Calculated properties

## SrZnO<sub>2</sub> (strontium zinc oxide) in R-3m, no. 166, at a pressure of 3 GPa
PBEsol+D3(BJ)+U results
atomic volume: 16.9 A^3/atom
observed: SrZnO2 (Pnma) at ambient pressure: volume = 13.90 Å³/atom (diffraction)

## Ni2 Si2 Yb1 in I4/mmm, no. 139, +1.5% biaxial strain parallel to (100)
r2SCAN results
atomic volume: 14.9 A^3/atom

## O5 Sb1 V1 in C2/c, no. 15
PET-OMAD-S (machine-learned potential) results
atomic volume: 14.6 A^3/atom

## AuAg4In in P3m1
PET-OMAD-S (machine-learned potential) results
atomic volume: 17.6 A^3/atom

## Hg1 Pb1 S2 in P-4m2, no. 115, at a pressure of 1.5 GPa
PET-OMAD-S (machine-learned potential) results
atomic volume: 28.8 A^3/atom

## ScInN2 in I41/amd, at 10 GPa
r2SCAN results
atomic volume: 11.6 A^3/atom

## CdZn2Se2Te in P3m1
LDA results
atomic volume: 25.1 A^3/atom

## Au1 Ba1 Ca1 Sb1 in F-43m, no. 216
TM results
atomic volume: 29.9 A^3/atom

## ordered Sn<sub>0.3</sub>Si<sub>0.7</sub> in I-4m2, no. 119, at a pressure of 1.5 GPa
PBEsol results
atomic volume: 23.3 A^3/atom

## InHCl in I4/mmm
PET-MAD-S 1.6 (machine-learned potential) results
atomic volume: 25.4 A^3/atom

## Ca1 Cd3 Te5 Zn1 in R3m, no. 160
SOGGA results
atomic volume: 34.0 A^3/atom

## ordered PtS<sub>0.75</sub>Se<sub>1.25</sub> in P3m1, no. 156, +3% biaxial strain parallel to (0001)
rVV10 results
atomic volume: 20.9 A^3/atom

## Ag2 Mg1 Se4 Si1 in I-42m, no. 121, -1.5% [001] uniaxial strain
N12-SX results
atomic volume: 25.1 A^3/atom

## Ir1 Na1 S2 in R-3m, no. 166
LDA results
atomic volume: 17.1 A^3/atom

## Mn1 Ni1 P4 in P2/m, no. 10
PBEsol results
atomic volume: 12.8 A^3/atom

## Cu1 In1 in P6<sub>3</sub>/mmc, no. 194, -1.5% [1-100] uniaxial strain
PBEsol results
atomic volume: 18.2 A^3/atom